Computed values

ZnBaBO3F in P-6 / LDA / theoretical band gap 3.9 eV; vs expt.: optical gap 5.56 eV (UV cut-off)